DFT results

TiRhAs (P-62m) by HSE -> energy of formation -1.05 eV/atom
cubic NiTa3 (Pm-3n, No. 223), same cell size and shape as Ta3Pd by r²SCAN -> lowest optical phonon at the zone centre (negative if imaginary) 83.03 cm⁻¹
Cs2AlF5 (P4/mmm) by GGA-PBEsol -> elastic Debye temperature 246.4 K
trigonal Mg2BaN2 (P-3m1, No. 164), 12 GPa by PET-OMat-S+D3(BJ) (machine-learned potential) -> mean lattice thermal conductivity at 300 K 9.631 W/(m K), lattice thermal conductivity across the c axis at 300 K 10.98 W/(m K), lattice thermal conductivity along the c axis at 300 K 6.939 W/(m K), mean lattice thermal conductivity at 300 K with a single isotope of each element 9.843 W/(m K)
orthorhombic CoB (Cmcm, No. 63) by SCAN+rVV10 -> density of states within about 0.2 eV of the Fermi level 0.313 states/eV per atom, mean Fermi velocity 3.357 10⁵ m/s
YSH (P63/mmc), -2% biaxial strain in the (11-20) plane by PET-OMat-S (machine-learned potential) -> energy relative to the unstrained cell 8.099 meV/atom, mean in-plane stress, positive in tension -4.372 GPa
orthorhombic ordered Ba0.5Sr1.5CoPdN (Fmmm, No. 69) by GGA-PBEsol (remark: doubtful: the cell and its end members may not have kept one structure) -> energy of mixing from Sr2CoPdN and Ba2CoPdN in the P4/mmm structure 8.707 meV/atom
hexagonal GaRbPH (P63mc, No. 186) by r²SCAN (remark: without LO-TO splitting) -> top optical phonon 1708 cm-1
monoclinic Re3S5Te (Cm, No. 8) by rVV10 (remark: doubtful) -> lattice constant b 9.711 Å
tetragonal In3SbSe2 (I4/mmm, No. 139) by HSE -> theoretical band gap 0.00 eV
c-BN, +0.75% [110]/[001] shear strain by GGA-PBEsol (remark: without LO-TO splitting) -> top optical phonon 1057 cm-1; vs experimental value: unstrained BN (zinc blende (cubic), F-43m): highest zone-centre phonon = 1056 cm⁻¹ (Raman scattering)
monoclinic WNiO4 (P2/c, No. 13), ε_biax = -2% in the (001) plane by HSE (remark: not the ground state) -> theoretical band gap 3.39 eV; vs experimental value: unstrained WNiO4 (monoclinic wolframite, P2/c): band gap = 3.0 eV (powder, 300 K, optical absorption)
orthorhombic ordered CaCd0.5Zn0.5TeSe (Pmm2, No. 25) by r²SCAN+SOC -> mean electron mass 0.21 m_e
Zr6CuAg (Pm-3) by r²SCAN -> density of states within about 0.2 eV of the Fermi level 1.222 states/eV per atom
tetragonal ScAgGeS4 (I-4, No. 82) by HSE -> volume 25.6 Å³/atom
rhombohedral LaRa2SbO6 (R-3, No. 148) by r²SCAN (remark: doubtful) -> volume 16.7 Å³/atom
rhombohedral HgCd5SSe5 (R3, No. 146) by r²SCAN -> energy of formation -0.68 eV/atom
rhombohedral MgPbC2O6 (R-3, No. 148) by HSE -> density 4.959 g/cm³, mean distance to the nearest neighbour 1.492 Å, lattice constant a 4.931 Å, lattice constant c 16.77 Å, mean distance from the Pb site to its 6 nearest neighbours 2.599 Å
hexagonal NbZrC (P-62m, No. 189) by PBEsol+DMFT -> largest lasting moment of a d shell in the paramagnet 0.144 μB, largest instantaneous moment of a d shell 1.712 μB, mass enhancement of the quasiparticles 1.093
trigonal Ge2In2S5 (P-3m1, No. 164) by r²SCAN+rVV10 -> lowest optical phonon at the zone centre (negative if imaginary) 34.34 cm⁻¹
rhombohedral SiNH6F (R3m, No. 160) by rVV10 -> volume 10.3 Å³/atom
rhombohedral ordered Ga0.5Al0.5P (R-3m, No. 166), ε_biax = +1% in the (0001) plane by SOGGA -> energy relative to the unstrained cell 2.128 meV/atom, mean in-plane stress, positive in tension 1.750 GPa
monoclinic SnAuAg4 (C2, No. 5) by rev-vdW-DF2 -> volume 18.2 Å³/atom
monoclinic AuAgS2 (C2/m, No. 12), [100] axis strained by +2%, remaining dimensions unchanged by LDA -> theoretical band gap 0.00 eV